First-principles data

- Hf5Sn3Se (space group P63/mcm): DFT-r2SCAN volume per atom 20.9 Å3/atom
- tetragonal PuLi2F8 (space group I4/mmm, tetragonal): r2SCAN+U volume per atom 12.1 Å3/atom
- triclinic C26H8F2N4S4 (space group P-1, triclinic): r2SCAN+rVV10 volume per atom 11.7 Å3/atom; vs measured: volume = 12.41 Å³/atom (298 K, diffraction)
- monoclinic KLaC2O6 (space group C2/c, monoclinic): DFT-r2SCAN volume per atom 14.4 Å3/atom
- cubic GaZnIrTi (space group F-43m, cubic): DFT-r2SCAN volume per atom 14.3 Å3/atom
- cubic Pd2CuSe4 (space group Fd-3m, cubic): DFT-r2SCAN volume per atom 20.4 Å3/atom
- Cs2TiS3 (space group Cmcm): r2SCAN+rVV10 volume per atom 30.6 Å3/atom
- trigonal GaZnON (space group P3m1, trigonal): DFT-r2SCAN volume per atom 11.7 Å3/atom